{"compound": "CoB (cobalt boride)", "space_group": "Pnma", "method": "RPBE", "spin magnetic moment μ_S on the cobalt atom [Bohr magnetons]": 0.00}
{"compound": "ErBiW2O9 (erbium bismuth tungsten oxide)", "space_group": "Pnma", "method": "PBE0", "volume per atom [Å³ per atom]": 14, "expt.": "volume 13.79 Å³/atom (293 K, diffraction)"}
{"compound": "Nb2SnC MAX phase", "space_group": "P63/mmc", "method": "PBE0", "enthalpy of formation [eV/atom]": -0.6}
{"compound": "stephanite (Ag5SbS4)", "method": "BLYP", "remark": "it relaxed far from the starting structure", "length of lattice vector a [Å]": 7.674, "length of lattice vector b [Å]": 13.365, "c lattice constant [Å]": 10.296, "expt.": "a = 7.84, b = 12.47, c = 8.54 Å (diffraction, on the paper's own axes)"}